Calculated properties

| crystal | symmetry | system | theory | remark | result | experiment |
|---|---|---|---|---|---|---|
| CoRuAl2 | P4/mmm | - | r²SCAN+rVV10 | - | atomic volume 12.3 Å³/atom | - |
| CSiSn2 | P-6m2 | - | LDA | - | atomic volume 22.1 Å³/atom | - |
| Si5Ta3 | P4/mmm | - | PW91 | - | density of states within about 0.2 eV of the Fermi energy 0.782 states/eV per atom | - |
| Na2PtH6 | Fm-3m | - | GW (G0W0 from PBE) | - | calculated energy gap 5.78 eV | - |
| NbO8TiV2 | Pmmm | at 5 GPa | PBEsol | - | density of states within about 0.4 eV of the Fermi energy 0.465 states/eV per atom; DOS spin polarization near EF 78.35 %; highest spin moment of any atom 1.072 μB | - |
| CdSnO3 | R32 | -1.5% biaxial strain in the (11-20) plane | PBE0@PBE | - | calculated min. direct gap 2.764 eV | unstrained CdSnO3 (Pnma): band gap = 3.0 eV (powder) |
| HfO8Ti2V | Pm | +1.6% uniaxial strain along [100] | LDA | - | net spin moment 0.08 Bohr magnetons per atom | - |
| Mo2NbW | P2/m | +1% biaxial strain in the (001) plane | PBE | - | atomic volume 16.6 Å³/atom | - |
| MoNbSi8Ti2Zr4 | Cm | -0.8% uniaxial strain along [010] | PBE | - | distance from Mo to its farthest first-shell neighbor 2.796 Å; mean transverse normal strain 0.252 % | - |
| W4S3Se5 | P3m1 | +2.25% uniaxial strain along [0001] | r²SCAN+D3(BJ) | - | mean transverse normal strain -0.071 % | - |
| ordered AlSe0.5S0.5 | - | ultrathin sheet | HSEsol | - | ionization energy 6.62 eV | - |
| AsGaInSb | R3m | +0.75% uniaxial strain along [11-20] | PBEsol | - | lattice constant a 4.313 Å; c-axis length 21.09 Å; crystallographic density Dx 5.561 g/cm^3; average distance from each atom to its closest neighbor 2.548 Å; shortest center-to-vertex distance in the Sb coordination polyhedron 2.644 Å; distance from Sb to its farthest first-shell neighbor 2.823 Å | - |
| Ga3O6Sc | Cm | - | PBEsol | - | atomic volume 10.6 Å³/atom | - |
| AlCd | Fd-3m | - | PBEsol | - | heat of formation 0.20 eV/atom | - |
| Br3Cl3CrFe | R3 | - | MACE-MPA-0 (machine-learned potential) | doubtful: it includes the strain energy of another functional's geometry | heat of formation -0.88 eV/atom | - |
| perovskite-type BLaRh3 | - | +2.25% uniaxial strain along [001] | r²SCAN | - | wavenumber of the lowest-lying optical phonon at the Brillouin zone centre (negative if imaginary) 63.22 cm⁻¹ | - |
| HfSe6Zr2 | C2/m | +1.6% uniaxial strain along [100] | SevenNet-l3i5+D3(BJ) (machine-learned potential) | - | atomic volume 24.8 Å³/atom | - |
| K4P2Zn | C2221 | +4.5% biaxial strain in the (001) plane | PBEsol | - | atomic volume 32.3 Å³/atom | unstrained K4P2Zn (R-3m): volume = 34.53 Å³/atom (diffraction) |
| Mn2Fe2Co10NiPd | I4/mmm | +2% biaxial strain in the (001) plane, other dimensions held | MACE-MPA-0 (machine-learned potential) | - | strain energy Es 9.173 meV per atom; average of the two in-plane principal stresses (tension taken as positive) 6.106 GPa | - |
| CuInTe2 | R3m | -1.6% biaxial strain in the (0001) plane | PET-OMAD-S (machine-learned potential) | - | strain energy Es 4.590 meV per atom; average of the two in-plane principal stresses (tension taken as positive) -1.595 GPa | - |
| Hf2S6Zr | P-3m1 | +1.5% shear strain between [11-20] and [1-100] | PBE+D3(BJ) | doubtful | conduction-band effective mass 0.57 m_0 | - |
| FeKSe2 | C2/c | - | PET-OMat-S (machine-learned potential) | - | heat of formation -0.67 eV/atom | - |
| ordered AlP0.25As0.75 | Pmm2 | +3% biaxial strain in the (001) plane | PBEsol+D3(BJ) | - | atomic volume 22.2 Å³/atom | - |
| Al5Co2MnNi2 | P4/mmm | - | PBEsol | - | density of states within about 0.2 eV of the Fermi energy 0.499 states/eV per atom; DOS spin polarization near EF -17.92 %; highest spin moment of any atom 1.989 μB | - |
| MgO6Sr2W | P4/mbm | - | PBEsol | - | atomic volume 12.6 Å³/atom | - |
| Na3PS4 | P-421c | at 1.5 GPa | LDA | - | change in cell volume -4.258 % | - |
| hexagonal antiperovskite SbBa3N | P63/mmc | - | r²SCAN | - | calculated energy gap 1.12 eV | - |
| TaW6 | I4/mmm | +1.5% biaxial strain in the (001) plane | PBE | - | atomic volume 16.7 Å³/atom | - |
| N3Sc2Y | Immm | - | mBJ | - | hole effective mass (harmonic mean over directions) 0.406 m_0 | - |
| AsB2N | P3m1 | on the lattice of B2NP | PET-OMat-S (machine-learned potential) | - | bulk elastic modulus 264 GPa | - |
| S | C2/m | - | PBE | - | average distance from the S site to its 6 nearest neighbors 2.829 Å | - |
| CrGa6LaSm | F-43m | - | PBE | - | net spin moment 0.82 Bohr magnetons per atom | - |